Simulation summary

According to r²SCAN+U, GeO9V3 (Cc, No. 9) has a shear elastic modulus of 32 GPa and a Young modulus of 80 GPa. According to r2SCAN, BAsO3 (P213) has a shear elastic modulus of 4 GPa and a Young modulus of 11 GPa. According to r²SCAN+rVV10, LiGaSb4 (lithium gallium antimonide) (F222, No. 22) has a shear elastic modulus of 14 GPa and a Young modulus of 37 GPa. According to r2SCAN, C2Mg5N10Sn3 (R-3m, No. 166) has a shear elastic modulus of 51 GPa and a Young modulus of 137 GPa. At the r²SCAN+rVV10 level, SrCa3Sb4S8F4 (P1) shows a shear elastic modulus of 15 GPa and a Young modulus of 39 GPa. According to r2SCAN, alpha-aluminum sulfide has a shear elastic modulus of 26 GPa and a Young modulus of 63 GPa. According to r2SCAN, KZrS2 (potassium zirconium sulfide) (R-3m, No. 166) has a shear elastic modulus of 39 GPa and a Young modulus of 96 GPa. At the r2SCAN level, SrFe4O7 (P312) shows a shear elastic modulus of 52 GPa and a Young modulus of 138 GPa. According to r2SCAN, CuAgP4 (copper silver phosphide) (Pc, No. 7) has a shear elastic modulus of 47.2 GPa and a Young modulus of 120 GPa. According to r2SCAN, YNb3O6 (R32) has a shear elastic modulus of 99 GPa and a Young modulus of 249 GPa. At the r2SCAN level, SrPt2Si (strontium platinum silicide) (R-3m, No. 166) shows a shear elastic modulus of 29 GPa and a Young modulus of 80 GPa. At the r²SCAN+U level, B3Mo2O12Ta (I41/amd, No. 141) shows a shear elastic modulus of 148 GPa and a Young modulus of 375 GPa. According to r2SCAN, Bi2Ti2O7 (Ima2) has a shear elastic modulus of 27 GPa and a Young modulus of 76 GPa. At the r2SCAN level, ordered Co2Sn3Te1.5S1.5 (R3, No. 146) shows a shear elastic modulus of 57 GPa and a Young modulus of 140 GPa. At the r2SCAN level, Pt5Te4 (platinum telluride) (P21/c, No. 14) shows a shear elastic modulus of 40 GPa and a Young modulus of 109 GPa. According to r2SCAN, Mn3NTe (Pm-3m) has a shear elastic modulus of 32 GPa and a Young modulus of 85 GPa. At the r2SCAN level, Zr4Tc intermetallic (I4/m, No. 87) shows a shear elastic modulus of 48 GPa and a Young modulus of 126 GPa. At the r2SCAN level, La4Ge3 (lanthanum germanide) (I-43d, No. 220) shows a shear elastic modulus of 30 GPa and a Young modulus of 76 GPa. According to r2SCAN, LiMgAlF6 (P312) has a shear elastic modulus of 60 GPa and a Young modulus of 148 GPa. At the r2SCAN level, Fe7Co2 intermetallic (P-3m1, No. 164) shows a shear elastic modulus of 100 GPa and a Young modulus of 255 GPa. At the r²SCAN+U level, BaCu2O10PtSr2Y2 (Cm, No. 8) shows a shear elastic modulus of 52 GPa and a Young modulus of 135 GPa. At the r2SCAN level, rock-salt ScAs (Fm-3m) shows a shear elastic modulus of 61 GPa and a Young modulus of 150 GPa. At the r2SCAN level, La2InO2 (I4/mmm) shows a shear elastic modulus of 31 GPa and a Young modulus of 79 GPa. According to r2SCAN, Ta6MnFe17Ga8 intermetallic (I4mm, No. 107) has a shear elastic modulus of 93 GPa and a Young modulus of 233 GPa. According to r²SCAN+rVV10, AsInSeSn (P3m1, No. 156) has a shear elastic modulus of 15 GPa and a Young modulus of 38 GPa. At the r2SCAN level, LaO5S2Ti2Y (P4/nmm, No. 129) shows a shear elastic modulus of 62 GPa and a Young modulus of 160 GPa. According to r2SCAN, HfTiNi2Ge2 (P-4m2) has a shear elastic modulus of 93 GPa and a Young modulus of 233 GPa. According to r²SCAN+U, Na2UF6 (sodium uranium fluoride) (P-3, No. 147) has a shear elastic modulus of 33 GPa and a Young modulus of 85 GPa. At the r2SCAN level, WC-type niobium nitride (P-6m2, No. 187) shows a shear elastic modulus of 225 GPa and a Young modulus of 551 GPa. As measured, NbN (hexagonal epsilon, P63/mmc) has a shear modulus of 201 GPa (ceramic, 300 K, ultrasonic measurements). As measured, NbN (ε, hexagonal, P63/mmc) has a Young's modulus of 480 GPa. According to r²SCAN+rVV10, Li4ZnP2 (lithium zinc phosphide) (Cc, No. 9) has a shear elastic modulus of 47 GPa and a Young modulus of 108 GPa. According to r²SCAN+rVV10, palladium disulfide (PdS2) (R-3m, No. 166) has a shear elastic modulus of 20 GPa and a Young modulus of 53 GPa. According to PBEsol, VW intermetallic (Cmmm, No. 65) has a shear elastic modulus of 81 GPa and a Young modulus of 220 GPa.